formula; symmetry; system; theory; remark; result; experiment
HfNiGe; F-43m, No. 216; -; DFT-r2SCAN; -; average electron effective mass 0.65 m_0; -
tetragonal BaWO4; -; -; PET-OMAD-S (machine-learned potential); -; "elastic stiffness c44 26.06 GPa; frequency of the highest optical mode at Γ in the computed cell 909.7 cm^-1; ν_VRH 0.321; longitudinal acoustic velocity (polycrystalline average) 3.793 km s⁻¹; polycrystalline transverse sound velocity 1.947 km s⁻¹; θD^el 254.8 K"; -
CsCl; P6_3/mmc, No. 194; -; DFT-PBEsol; without LO-TO splitting; top zone-centre optical mode 108 cm^-1; CsCl (Pm-3m): highest zone-centre phonon 101 cm⁻¹ (film, far-infrared transmission)
antifluorite Mg2Si; -; (001) in-plane biaxial strain of -2.25%; DFT-r2SCAN; -; "E(ε) − E(0) 10.07 meV per atom; mean in-plane stress σ∥ (positive = tensile) -3.519 GPa"; -